First-principles data

Fe3Co4Si in I4/mmm by PBEsol -> atomic volume 11 Å^3/atom
RuRh4Ni in Amm2, orthorhombic by SevenNet-l3i5 (machine-learned potential) -> atomic volume 14 Å^3/atom
Cu3Al in Pmmn by r2SCAN -> formation energy per atom -0.2 eV atom⁻¹ [experiment: Cu3Al (phase not stated): formation enthalpy = -16.8 kcal/mol, or -0.182 eV/atom (298 K)]
Ca2MgPt4Ge3 in P-4m2, tetragonal by HSE06 -> atomic volume 19 Å^3/atom
Pt2Ni3B2 in C2/m, monoclinic, at 4.5 GPa by r2SCAN -> DOS within ~0.2 eV of EF 0.446 states/eV per atom
delafossite AgInO2 in R-3m by r2SCAN -> atomic volume 15 Å^3/atom [experiment: volume = 14.63 Å³/atom (diffraction)]
La2PdAuAg4 in P1, triclinic by r2SCAN -> DOS within ~0.4 eV of EF 0.368 states/eV per atom
MoSe2 in C2/m, monoclinic by vdW-DF2 -> formation energy per atom -0.5 eV atom⁻¹ [experiment: MoSe2 (P63/mmc): formation enthalpy = -234.4 kJ/mol (298 K, fluorine combustion calorimetry)]
Sc2Fe2CoAl in C2/m, monoclinic, +2% biaxial strain in the (100) plane, other dimensions held by r2SCAN -> net spin moment 0.7 μ_B/atom
LaCuGe in P-6m2, hexagonal by PBEsol+SOC -> DOS within ~0.2 eV of EF 0.644 states/eV per atom, mean magnitude of the group velocity on the Fermi surface 2.721 10⁵ m/s
laitakarite (Bi4Se3), +2.4% uniaxial strain along [0001] by rVV10 -> atomic volume 32 Å^3/atom [experiment: unstrained Bi4Se3 (R-3m): volume = 30.08 Å³/atom (diffraction)]
BeZnSnGeP4 in Aem2, orthorhombic by r2SCAN -> CBM effective mass 0.25 m_0
SrTl2MoWO8 in R3m, rhombohedral by BLYP -> CBM effective mass 2.20 m_0
CsVAs2O7 in C2, monoclinic, +3% biaxial strain in the (010) plane by HSE06 -> largest on-site spin moment 1.877 Bohr magnetons
Ba3As2S8 in P-3m1, trigonal by PET-MAD-S 1.6+D3(BJ) (machine-learned potential) -> B0 36 GPa
ordered Ta0.5Nb0.5S0.5Se1.5 in P-3m1, trigonal, at 8 GPa by rVV10 -> atomic volume 20 Å^3/atom
In3GaAl2Sb6 in Cm, monoclinic, Cm order with 50% unlike pairs by HSE06 -> D_calc 5.185 g/cm3, average nearest-neighbor distance 2.719 Å, unit cell dimension a 15.57 Å, b lattice parameter 8.968 Å, unit-cell parameter c 13.45 Å, conventional unit cell angle β 125.2 deg
ScZn3AlO6 in R3m, at 4.5 GPa by PBEsol -> reciprocal of the direction-averaged inverse hole effective mass 1.105 m_0
PbMg7S6Se2 in P3m1 by r2SCAN (remark: doubtful) -> reciprocal of the direction-averaged inverse hole effective mass 7.067 m_0
MgAl2Te4 in I422, tetragonal, at 4 GPa by r2SCAN -> atomic volume 27 Å^3/atom
Hf4GaO8 in F-43m, cubic by HSE12 -> atomic volume 15 Å^3/atom
Ba2SrGaO in P4/mmm, tetragonal by MACE-MPA-0 (machine-learned potential) -> c44 25.19 GPa, Poisson's ratio from the Hill-averaged bulk and shear moduli 0.241, longitudinal sound speed in the polycrystalline material 3.524 km s⁻¹, transverse sound velocity vt of the polycrystalline aggregate 2.059 km s⁻¹, Debye temperature from elastic constants 216.2 K
HfFe4Pd in F-43m by PET-OMat-S (machine-learned potential) -> Voigt–Reuss–Hill shear modulus 77.71 GPa, polycrystalline Young's modulus (Hill) 194.0 GPa, c11 222.7 GPa, c12 81.15 GPa, c44 82.69 GPa, Poisson's ratio from the Hill-averaged bulk and shear moduli 0.248
FePtPdNi5 in P4/mmm by LDA -> net spin moment 0.8 μ_B/atom
Ga3B5N6Sb2 in Pm, monoclinic, at 7.5 GPa by PBEsol -> distance from boron to the furthest atom in its first coordination sphere 1.542 Å, volume change -13.53 %
ordered Mg0.5Cd0.5BeS2 in P3m1, trigonal by r2SCAN -> Debye temperature from elastic constants 361.8 K
Ti8Fe3Ag in P4/mmm by HSE12s -> DOS within ~0.4 eV of EF 0.610 states/eV per atom
FePdAl2 in P4/mmm, tetragonal by RPA@PBEsol (remark: doubtful: it includes the strain energy of another functional's geometry) -> formation energy per atom -0.6 eV atom⁻¹
C13H17F2N5O2Pt in P-1, triclinic by BEEF-vdW (remark: doubtful: it includes the strain energy of another functional's geometry) -> formation energy per atom -0.3 eV atom⁻¹
CuSe in C2/m, monoclinic by r2SCAN -> D_calc 6.564 g/cm3, average nearest-neighbor distance 2.369 Å, unit cell dimension a 6.913 Å, b lattice parameter 3.581 Å, unit-cell parameter c 6.320 Å, conventional unit cell angle β 112.8 deg [experiment: CuSe (P63/mmc): density = 5.99 g/cm³ (298 K)]
Mg3SnPb2As3Sb3 in Cm by HSE06 -> atomic volume 32 Å^3/atom
Sc2TiAs3 in I4/mmm, tetragonal by PET-OMat-S (machine-learned potential) -> atomic volume 20 Å^3/atom